Calculated properties

compound, symmetry, system, theory, remark, result, observed
RuCuAl4, I422, "(100) surface, 9.0 Å film", vdW-DF-C09, -, DOS within ~0.2 eV of EF 0.565 states/eV per atom, -
TiNbCN, "P4/mmm, No. 123", "Ta dopant on a Nb site, sublattice concentration 1/8", DFT (PBEsol), -, "unit-cell parameter a 3.078 Å; c-axis lattice parameter 4.320 Å; doped-site bond distance d_avg, averaged over the 6 nearest neighbours 2.161 Å; change in average atomic volume 0.016 %", -
InBN2, "P-4m2, No. 115", "Cd dopant on an In site, sublattice concentration 1/8", DFT (PBE), -, "unit-cell parameter a 2.921 Å; c-axis lattice parameter 4.759 Å; doped-site bond distance d_avg, averaged over the 4 nearest neighbours 2.199 Å; change in average atomic volume -0.332 %", -
ZrCuSiAs, "P4/nmm, No. 129", "Ge dopant on a Si site, ε_biaxial = +2%, strain plane (001) in the ordered-cell basis, Ge doping level 12.5%", DFT (PBEsol), -, "unit-cell parameter a 3.712 Å; c-axis lattice parameter 9.338 Å; doped-site bond distance d_avg, averaged over the 8 nearest neighbours 2.743 Å; change in average atomic volume 0.042 %", -
Cu4Al, "R-3m, No. 166", -, WC, doubtful, DOS at the Fermi level 0.300 states/eV per atom, -
BiSb3Se2Te4, -, free-standing 2D crystal, HSE06@PBE, -, theoretical bandgap 1.03 eV, -
In2Ga2SSe3, "P3m1, No. 156", -, PBE+D3(BJ), -, unit-cell parameter a 3.856 Å; c-axis lattice parameter 16.27 Å, -
KMo3S3, P63/m, "(0001) surface, 8.8 Å film", PET-OMAD-S (machine-learned potential), -, surface energy γ 0.93 J/m2, -
CuZnSe2, "R3m, No. 160", -, PET-OMAD-S (machine-learned potential), -, ΔEf -0.35 eV atom⁻¹, -
(0 0 1)-oriented thallium chloride surface, "Fm-3m, No. 225", d_slab = 13.1 Å, PBE0@PBE, -, conduction band minimum below the vacuum level 1.99 eV, -
(0 0 1)-oriented rock salt zirconium nitride surface, -, d_slab = 6.8 Å, DFT (PBE), doubtful: it includes the strain energy of another functional's geometry, surface energy γ 1.34 J/m2, -
(10-10)-oriented hcp copper surface, -, d_slab = 6.6 Å, r2SCAN meta-GGA, doubtful: it includes the strain energy of another functional's geometry, surface energy γ 1.59 J/m2, Cu (Fm-3m): mean surface energy 1.67 J/m²
defect stannite ZnIn2Se4, I-42m, -, DFT (PBE), -, theoretical widest gap in the density of states around EF 0.845 eV; theoretical electronic gap between occupied and empty levels 0.845 eV, "ZnIn2Se4 (I-42m): band gap 1.82 eV (film, 293 K, optical absorption)"
ordered NiSe0.5S0.5, "P-6m2, No. 187", -, DFT (PBE), -, unit-cell parameter a 3.570 Å; c-axis lattice parameter 5.248 Å; theoretical density 6.548 g/cm^3; average nearest-neighbor distance 2.429 Å; min. internuclear distance 2.415 Å, -
ZrSSe, "P3m1, No. 156", -, rev-vdW-DF2, -, ΔEf -1.54 eV atom⁻¹, -
zinc-blende GaSb, F-43m, "(110) surface, 13.2 Å film", DFT (PBE), -, ionization energy 4.48 eV, ionisation energy 4.91 eV ((110) face)